First-principles data

Calculations on a sheet of GeSSe with r²SCAN+D3(BJ) (remark: doubtful) yield an electron affinity (EA) of 5.56 eV.
Calculations on Ta2Ti2Si3Ge [Pmmm] (1 + 1 superlattice) with GGA-PBE (remark: doubtful: it includes the strain energy of another functional's geometry) yield a formation energy per atom of -0.35 eV per atom.
With GLLB-SC, we obtain for a sheet of WS2 (bilayer, 0° twist, S atop W) a calculated direct band gap of 2.356 eV.
Calculations on Fe2PdNi [P4/mmm, tetragonal] with LAK yield a calculated band-gap energy of 0.00 eV.
Experimentally, Au0.5Ag0.5 (alloy, Fm-3m) has a plasma energy of 9.02 eV (film, Drude term of a Drude plus two-critical-point model). With GGA-PBEsol, we obtain for AgAu [P4/nmm, tetragonal] (2/2 SL) a density of electronic states g(E) within roughly 0.4 eV on either side of the Fermi level of 0.252 states/eV per atom, an orientationally averaged unscreened plasma frequency of 8.655 eV, a bare in-plane plasma frequency ωp,ab of 8.843 eV, a Drude plasma frequency for light polarized along c of 8.267 eV, a direction-averaged ρλ of 8.691 10⁻¹⁶ Ω m² and a ρλ figure of merit for basal-plane transport of 8.281 10⁻¹⁶ Ω m².
Calculations on InGaSb2 [P-4m2] (3 + 3 superlattice) with GGA-PBE (remark: doubtful) yield a Debye temperature from elastic constants of 186.6 K.
In experiments on CsSnBrI2 (phase not stated), the optical gap is 1.37 eV (Tauc plot). Calculations on CsSnBrI2 perovskite [P4/mmm, tetragonal] with HSE yield a calculated band-gap energy of 0.68 eV.
With HSE06@PBE, we obtain for a sheet of PbCl2 (two layers, parallel, Cl over Cl) a calculated direct band gap of 4.414 eV.
With HSE, we obtain for a sheet of WSSe (two stacked monolayers, same orientation, selenium over hollow sites) a calculated band-gap energy of 1.63 eV.
Calculations on KLiTaNbO6 [R3, rhombohedral] (1/1 SL) with SevenNet-l3i5 (machine-learned potential) (remark: doubtful) yield a V/N of 13.1 Å^3/atom.
Calculations on a sheet of GaSe (2L, θ = 180°, Se-over-hollow registry) with HSE yield a calculated band-gap energy of 2.46 eV.
Experimentally, AlAs (F-43m) has a volume of 22.67 Å³/atom (diffraction). Calculations on wurtzite AlAs [P63mc, hexagonal] with GGA-PBE yield a V/N of 23.6 Å^3/atom.
With PBE+D3(BJ), we obtain for a sheet of MoS2 an electron affinity (EA) of 4.16 eV.
Calculations on BaSrPt2AsP [P-3m1, trigonal] (2/2 SL) with PET-OMat-S (machine-learned potential) yield a C44 of 25.26 GPa.
Calculations on a sheet of Cd2AsI (two monolayers stacked with a 180° twist, iodine above arsenic) with rSCAN yield a calculated direct band gap of 0.380 eV.
With GGA-PBE, we obtain for rhombohedral Bi [R-3m, rhombohedral] (remark: doubtful: the k-mesh, or the interpolation on it, may be too coarse) a density of electronic states g(E) within roughly 0.4 eV on either side of the Fermi level of 0.199 states/eV per atom.
Calculations on a sheet of Bi2Se3 (bilayer, 0° twist, Se atop Bi) with PBE+D3(BJ) yield a lattice parameter a of 4.121 Å, a mean nearest-neighbour distance of 2.898 Å, a thickness between the outermost atoms of 16.88 Å and a vertical separation of the two layer centers of 9.848 Å.
With GGA-PBE, we obtain for Sc2ZrAs2SeS [Pmmm, orthorhombic] (1/1 SL) a density of electronic states g(E) within roughly 0.4 eV on either side of the Fermi level of 0.380 states/eV per atom.
Calculations on Cu2OS [P-4m2, tetragonal] with MACE-MPA-0 (machine-learned potential) yield a formation energy per atom of -0.38 eV per atom.
With DFT-LDA, we obtain for Li6O2BrCl [P4/mmm, tetragonal] (2/2 SL) a V/N of 11.4 Å^3/atom.
Calculations on a sheet of PbHgTe2 (2L, θ = 180°, Te atop Te) with HSE (remark: doubtful: the k-mesh, or the interpolation on it, may be too coarse) yield a valence band maximum below the vacuum level of 5.30 eV.
With GGA-PBEsol, we obtain for MoWRe6 [P-6m2] (1 + 1 superlattice) a V/N of 14.8 Å^3/atom.
In the lab, Au (Fm-3m) shows a volume of 16.96 Å³/atom (diffraction). With EAM (force field), we obtain for Au [I4/mmm, tetragonal] a V/N of 17.2 Å^3/atom.
With DFT-LDA, we obtain for a sheet of PtClBr (two layers, parallel, Br over Br) a density of electronic states g(E) within roughly 0.2 eV on either side of the Fermi level of 1.803 states/eV per atom.
With GGA-PBEsol, we obtain for CoPtNi2Cu2 [P3m1, trigonal] (1/1 SL) a density of electronic states g(E) within roughly 0.4 eV on either side of the Fermi level of 1.073 states/eV per atom, a spin polarization P close to the Fermi level of -52.40 % and a max. atomic spin moment ms of 1.672 μB.
Calculations on a sheet of PtS2 (parallel-stacked bilayer, S on top of S) with DFT-LDA yield a calculated band-gap energy of 1.24 eV.
With GGA-PBEsol, we obtain for a sheet of InGaS2 (two stacked monolayers, same orientation, sulfur over hollow sites) a calculated direct band gap of 1.456 eV.
With r²SCAN, we obtain for CsLaHf2O6 [Amm2, orthorhombic] a formation energy per atom of -3.47 eV per atom.
Calculations on Sc2V2AlGaAs2 [P21, monoclinic] (2/2 SL) with GGA-PBEsol yield a formation energy per atom of -0.51 eV per atom.
Experimentally, BaO2 (I4/mmm) has a formation enthalpy of -629.7 kJ/mol (298 K). With PBE+D3, we obtain for tetragonal BaO2 [I4/mmm] a formation energy per atom of -2.07 eV per atom.
With rSCAN, we obtain for Ga2AlInN2As2 [P3m1] (3 + 3 superlattice) (remark: doubtful: differences from other cells or methods may come from unequal k-meshes, smearings or other settings) a density of electronic states g(E) within roughly 0.4 eV on either side of the Fermi level of 0.216 states/eV per atom.
Calculations on LaGe2 [P6/mmm, hexagonal] with PET-OMAD-S (machine-learned potential) yield a formation energy per atom of -0.67 eV per atom.